DFT results

SevenNet-0 (machine-learned potential) gives CrAs [I41md] a formation energy from the elements of -0.1 eV per atom.
r2SCAN gives V3WO8 [Immm, No. 71] a formation energy from the elements of -2.6 eV per atom.
revTPSS predicts that AlScLa2Se6 [Fm-3m, No. 225] has a direction-averaged hole mass mh (harmonic mean) of 0.396 m₀.
WC gives In2ZnTi [P4/mmm, No. 123] an average volume per atom of 18 Å³/atom.
M06-SX gives CdCl3 [C2, No. 5] a theoretical band gap of 4.6 eV.
r2SCAN gives ordered Hf0.5Ti0.5O2 [I-4m2, No. 119] (remark: doubtful: two programs disagree under PBEsol) an average volume per atom of 13 Å³/atom.
DD-RSH-CAM gives ZrSe2O6 [P-3m1, No. 164] a theoretical minimum direct energy gap of 6.877 eV.
HSE06 gives NiCo5Ge4 [Pm, No. 6] (remark: doubtful) a formation energy from the elements of -0.1 eV per atom.
r2SCAN gives InAu6Ge [Cmmm, No. 65] a theoretical band gap of 0.0 eV.
rev-vdW-DF2 predicts that PtTiTe4 [P2/m, No. 10] (under 1.5 GPa pressure) has an average volume per atom of 26 Å³/atom.
PBEsol predicts that NiGd2BaO5 [Immm, No. 71] has a cell length a of 3.745 Å, a b lattice parameter of 5.761 Å, a lattice parameter c of 11.35 Å, a mass density of 8.009 g/cc and a mean nearest-neighbor separation of 2.204 Å. As measured, it has a = 3.786, b = 5.828, c = 11.48 Å (diffraction, on the paper's own axes).
AK13 gives tetragonal BaTiO3 [P4mm] (+1.8% shear strain between [100] and [001]) a lowest photon energy hν with α ≥ 10 μm⁻¹ of 3.195 eV, an optical reflectance for 589 nm light of 18.28 %, a refractive index at 589 nm of 2.494, an extinction coefficient k at 589 nm of 0.000, a refractive index at 193 nm of 2.024 and an extinction coefficient k at 193 nm of 1.074. In experiments on unstrained BaTiO3 (P4mm), the refractive index is 2.4 (average index).
PET-OMat-S (machine-learned potential) predicts that Ru3FeCa2Si2P2 [Iba2, No. 45] has an average volume per atom of 16 Å³/atom.
GW (G0W0 from HSE06) gives 2H-CuYO2 ((10-10) biaxial strain, ε = -1.2%) a theoretical minimum direct energy gap of 4.204 eV.
PBEsol predicts that ordered ZrGe0.5Si0.5O4 [I-4, No. 82] has an average volume per atom of 10 Å³/atom.
r2SCAN+rVV10 gives C4H12F4O2Te2Ge2 [P-1] (at 4.5 GPa) a direction-averaged hole mass mh (harmonic mean) of 2.444 m₀.
TPSS predicts that AlFe3N4 [R3m, No. 160] ((0001) biaxial strain, ε = +2.4%) has a N(E) within ~0.2 eV of EF of 0.558 states/eV per atom, a degree of spin polarisation around EF of -5.83 % and a largest atomic spin magnetic moment of 0.120 μB.
PET-MAD-S 1.6 (machine-learned potential) gives BiMgRaH [P3m1, No. 156] (remark: without LO-TO splitting) an ω_max(Γ) of 1047 cm⁻¹.
HSE06 gives ScKSiSe2S2 [P2_1, No. 4] a mean distance d_avg of the 7 nearest atoms from the Sc site of 2.774 Å.
HSEsol gives Cs2TeO3 (caesium tellurite) [P321, No. 150] a theoretical minimum direct energy gap of 4.773 eV.
BEEF-vdW gives Pt3Mn5 [P4/mmm, No. 123] a net magnetization of 2.1 μB per atom.
MS2 gives Mn3Ir [P63/mmc] (at 2 GPa) a N(E) within ~0.2 eV of EF of 1.058 states/eV per atom.
rev-vdW-DF2 predicts that PtZr3S8 [P-3m1, No. 164] has a direction-averaged hole mass mh (harmonic mean) of 0.969 m₀.
rev-vdW-DF2 predicts that In3AlN3As [Pm, No. 6] has a formation energy from the elements of -0.2 eV per atom.